{"formula": "hexagonal WSi2", "sg": "P6222", "xc": "Boltzmann transport with scattering in proportion to the density of states (r2SCAN's bands fitted to HSE06's, with spin-orbit coupling)", "thermopower of the undoped material at 600 K with DOS-proportional scattering [uV/K]": 14, "n-type Seebeck coefficient S (n = 10²⁰ cm⁻³, T = 600 K, scattering rate ∝ DOS) [uV/K]": -130, "Seebeck coefficient α at 600 K for 10²⁰ cm⁻³ hole doping with relaxation time τ ∝ 1/DOS [uV/K]": 148}
{"formula": "CaSc4Rh5", "sg": "#123", "xc": "r2SCAN, with independent particles", "extinction coefficient k of the film at 193 nm": 2.54, "film n at 193 nm": 1.18, "film thickness required to reach an optical density of 3 at 193 nm [nm]": 43}
{"formula": "PtSnSe", "sg": "#29", "xc": "DFT (r2SCAN)", "shear elastic modulus [GPa]": 62, "elastic modulus [GPa]": 157}
{"formula": "Dy3Er3Pb2B2", "sg": "Pmmm", "xc": "DFT (r2SCAN)", "density ρ [g cm⁻³]": 9.51, "E_compound − E_competing phases [meV/atom]": 46, "D(E_F) [per eV per atom]": 0.25}
{"formula": "Y4As3Se", "sg": "#221", "case": "spin-orbit: if heavy", "xc": "DFT (r2SCAN)", "ρ_ph(300 K) along the best-conducting direction (r2SCAN, SOC-corrected where applicable) [micro-ohm cm]": 19.10, "maximum-to-minimum directional resistivity ratio from r2SCAN with any spin-orbit coupling correction": 1.00, "phonon-limited resistivity at 77 K from the Ziman formula (r2SCAN, including any spin-orbit correction) [micro-ohm cm]": 2.61, "phonon-limited TCR at 300 K (r2SCAN, including any SOC correction) [% per K]": 0.367, "Drude scattering time τ at 300 K [fs]": 18.6, "r2SCAN plasma frequency [eV]": 3.71}
{"formula": "Zr2CS MAX phase", "sg": "P63/mmc", "lab value": "volume = 15.12 Å³/atom (diffraction)", "xc": "DFT (PBEsol)", "average volume per atom [Å³ per atom]": 15.0}
{"formula": "Mo4Al3Ge5", "sg": "P1", "xc": "DFT (r2SCAN)", "heat of formation [eV/atom]": -0.22}
{"formula": "NaAg3Zn2Si2Se8", "sg": "P-4", "case": "donors: 10, acceptors: 10, bias: 0.3", "xc": "HSE06 with spin-orbit coupling, on the junction's k-mesh", "calculated junction material's electronic gap including spin–orbit effects [eV]": 2.24}
{"formula": "CH2O2F2·HF", "sg": "P-1", "xc": "r2SCAN0", "average volume per atom [Å³ per atom]": 9.7}
{"formula": "Ca3CdO4", "sg": "I4/mmm", "xc": "DFT (r2SCAN)", "ε_elec from r2SCAN": 3.99}
{"formula": "Sc2Ni2SnTe", "sg": "P-4m2", "xc": "hybrid DFT (HSE06)", "average volume per atom [Å³ per atom]": 18.8}
{"formula": "TiWC2", "sg": "#194", "xc": "DFT (r2SCAN)", "density ρ [g cm⁻³]": 10.50, "E_compound − E_competing phases [meV/atom]": 9, "cohesion energy [eV/atom]": 7.57, "D(E_F) [per eV per atom]": 0.09}
{"formula": "strontium molybdate(VI)", "sg": "#14", "lab value": "SrMoO4 (I41/a): volume = 14.64 Å³/atom (298 K, diffraction)", "xc": "r2SCAN+U", "average volume per atom [Å³ per atom]": 15.6}
{"formula": "BaBi6O", "sg": "P-3m1", "xc": "DFT (r2SCAN)", "heat of formation [eV/atom]": -0.64}
{"formula": "BaNd2MnO5", "sg": "#140", "xc": "r2SCAN+U", "average volume per atom [Å³ per atom]": 15.1}
{"formula": "Ti3Si2N6", "sg": "#164", "xc": "DFT (r2SCAN)", "net magnetization [μ_B/atom]": 0.00}
{"formula": "Th(CN2)2", "sg": "#70", "xc": "r2SCAN+rVV10", "density ρ [g cm⁻³]": 5.69, "E_compound − E_competing phases [meV/atom]": -108, "cohesion energy [eV/atom]": 6.72}
{"formula": "c-boron nitride", "case": "temperature: 300", "lab value": "thermal conductivity = 6 W/(cm K), or 600 W/(m K) (cubic, polycrystal), thermal conductivity = 740 W/(m K) (cubic, 296 K)", "xc": "Boltzmann equation in PET-MAD, on a structure that the potential relaxed and DFT didn't", "relative weight of the Wigner coherence term in κ_lat at 300 K (BTE with an ML interatomic potential) [%]": 0.28, "proportion of heat-carrying phonon scattering due to 4-phonon interactions at 300 K (Peierls-Boltzmann equation, machine-learning force field) [%]": 0.80, "Λ_50 at 300 K (phonon BTE, MLIP) [nm]": 275.2, "phonon thermal conductivity along a at 300 K from the BTE with MLIP force constants [W/mK]": 845.27, "bb component of the lattice thermal conductivity tensor at 300 K (BTE with MLIP force constants) [W/mK]": 845.27, "lattice contribution to the c-axis thermal conductivity at 300 K from Boltzmann transport theory with a machine learning potential (MLP) [W/mK]": 845.27}
{"formula": "ZrNb2C3", "sg": "#164", "xc": "DFT (r2SCAN)", "net magnetization [μ_B/atom]": 0.00}
{"formula": "TiPt5Cd2", "sg": "#123", "xc": "DFT (r2SCAN)", "shear elastic modulus [GPa]": 75, "elastic modulus [GPa]": 199}
{"formula": "TaVSi4", "sg": "#181", "xc": "DFT (r2SCAN)", "calculated E_g [eV]": 0.00}
{"formula": "CaNbO3", "sg": "Pnma", "xc": "DFT (r2SCAN)", "RMS Fermi velocity v_F,rms [10⁵ m/s]": 4.89, "ω_p (E ∥ a) [eV]": 4.23, "ω_p,b [eV]": 4.03, "ħω_p,c [eV]": 3.88}
{"formula": "VCoB3", "sg": "#63", "xc": "DFT (r2SCAN)", "density ρ [g cm⁻³]": 6.14, "E_compound − E_competing phases [meV/atom]": -4, "cohesion energy [eV/atom]": 6.17, "D(E_F) [per eV per atom]": 0.34}
{"formula": "AuAlO2", "sg": "#166", "xc": "DFT (r2SCAN)", "density ρ [g cm⁻³]": 9.55, "E_compound − E_competing phases [meV/atom]": 15, "cohesion energy [eV/atom]": 5.26}